DFT results

Formula & Symmetry & Case & Theory & Remark & Result & observed \\
\hline
TaNb2P3 & Cm & - & PBEsol & - & lattice parameter a 11.77 Å; b lattice parameter 3.313 Å; lattice parameter c 9.952 Å & - \\
Al3 Cu2 & R$\bar{3}$m & - & PBE & - & lattice parameter a 2.834 Å; lattice parameter c 31.01 Å & - \\
GeP (germanium monophosphide) & - & substitutional As on the Ge site (site 3 of 3) in a sheet, sublattice concentration 1/18 & PBEsol & - & lattice parameter a 3.615 Å; b lattice parameter 21.17 Å; separation of the outermost nuclei along the surface normal 5.068 Å; average bond length at the dopant site (4 nearest neighbors) 2.448 Å; relative variation of the area per atom -0.003 % & - \\
Ge2 Si3 & Imm2 & - & r2SCAN & - & lattice parameter a 3.905 Å; b lattice parameter 3.907 Å; lattice parameter c 27.62 Å & - \\
LaLuO$_3$ (lanthanum lutetium oxide) & P2$_1$/m & - & r2SCAN & - & lattice parameter a 5.853 Å; b lattice parameter 3.738 Å; lattice parameter c 6.632 Å; mass density 8.284 g/cm³; average nearest-neighbor distance 2.252 Å; β (conventional cell) 90.96 ° & - \\
Mg$_2$SiO$_4$ (dimagnesium silicate) & P$\bar{3}$m1 & substitutional N on the O site (site 2 of 2), sublattice concentration 1/24 & PBEsol & - & lattice parameter a 5.958 Å; lattice parameter c 4.808 Å; mean dopant–nearest-neighbour distance 1.738 Å; relative change in volume per atom 0.583 % & - \\
L10 AuAg & - & - & PBE & - & lattice parameter a 2.909 Å; lattice parameter c 4.209 Å; mass density 14.21 g/cm³; average nearest-neighbor distance 2.909 Å; shortest interatomic distance 2.909 Å & - \\
Cu2 Ni1 & Immm & - & r2SCAN & - & lattice parameter a 2.501 Å; b lattice parameter 3.537 Å; lattice parameter c 7.508 Å & - \\
YAlSi & Cmcm & - & PBEsol & - & lattice parameter a 3.979 Å; b lattice parameter 10.19 Å; lattice parameter c 5.671 Å; mass density 4.158 g/cm³; average nearest-neighbor distance 2.725 Å; shortest interatomic distance 2.643 Å & a = 3.995, b = 10.298, c = 5.708 Å (powder XRD refinement, on the paper's own axes) \\
A15 Mo3Ga & Pm-3n & - & PBEsol & - & lattice parameter a 4.914 Å & a = 4.932 Å (cubic) \\
Fe2TiO5 & Cmcm & - & PBE & not the ground state & lattice parameter a 3.731 Å; b lattice parameter 10.01 Å; lattice parameter c 10.14 Å; mass density 4.203 g/cm³; average nearest-neighbor distance 1.929 Å; shortest interatomic distance 1.890 Å & a = 3.73, b = 9.796, c = 9.98 Å (diffraction, on the paper's own axes), density = 4.39 g/cm³ (pseudobrookite) \\
Cd2 Hg1 S2 Se1 & P3m1 & biaxially strained by +1.6% in the ordered crystal's own (0001) plane & PBE & - & lattice parameter a 4.332 Å; lattice parameter c 10.33 Å & - \\
3C-SiC & F-43m & - & PBE & - & lattice parameter a 4.389 Å; mass density 3.151 g/cm³; average nearest-neighbor distance 1.900 Å; average nearest-neighbor distance around Si (CN = 4) 1.900 Å & a = 4.348 Å (cubic), density = 3.2 g/cm³ (β, powder) \\
Mg3SeTe2 & P63mc & - & PBE & - & lattice parameter a 4.489 Å; lattice parameter c 21.87 Å & - \\
PtNiTe2 & R3m & under +1% of biaxial strain in the (0001) plane & rev-vdW-DF2 & - & lattice parameter a 3.917 Å; lattice parameter c 19.47 Å & - \\
Ge & Ia-3 & - & r2SCAN & - & lattice parameter a 6.965 Å & a = 6.932 Å (BC8, 298 K, metastable, recovered from high pressure, powder X-ray diffraction) \\